Benchmark for La3IrBr3 (I4132)

Volume. Measurements give 32.22 Å³/atom (293 K, diffraction). Calculations give 31.74 Å³/atom with r2SCAN+rVV10.